First-principles data

ordered Ge0.75Si0.25 [R3m, No. 160] by GW (G0W0 from PBE) → theoretical bandgap 0.91 eV
BaSrRu2O6 [P4/mmm, No. 123] by LAK → cell volume per atom 13.0 Å^3/atom
Ga2S2Se [Imm2, No. 44], -1.2% biaxial strain in the (100) plane by PBE → E(ε) − E(0) 1.886 meV per atom, average in-plane stress (σ_xx + σ_yy)/2 (tensile > 0) -0.834 GPa
ZrNbN2 [P3m1, No. 156] by LDA (VWN) → electronic density of states near the Fermi level (within about 0.4 eV) 0.411 states/eV per atom
Ba2RuNbO6 [P4/mmm, No. 123] by vdW-DF2 → cell volume per atom 14.6 Å^3/atom
δ-gallium(II) selenide [P6_3mc, No. 186], +4.5% biaxial strain in the (0001) plane by MACE-MPA-0+D3(BJ) (machine-learned potential) → cell volume per atom 26.3 Å^3/atom [experiment: unstrained GaSe (P63mc): volume = 24.41 Å³/atom (diffraction)]
YTaCl8 [P2, No. 3] by PBE+D3(BJ) (remark: doubtful) → orientationally averaged effective hole mass (harmonic average) 2.558 m₀
rock-salt RbCl [Fm-3m], +1.5% biaxial strain in the (001) plane by PBEsol → calculated density 2.793 g/cc, mean NN distance 3.259 Å, minimum distance from Rb to its nearest neighbors 3.259 Å, longest Rb–neighbour distance in the first coordination sphere 3.321 Å, strain perpendicular to the (001) plane -0.406 % [experiment: unstrained RbCl (cubic, Fm-3m): density = 2.76 g/cm³ (298 K)]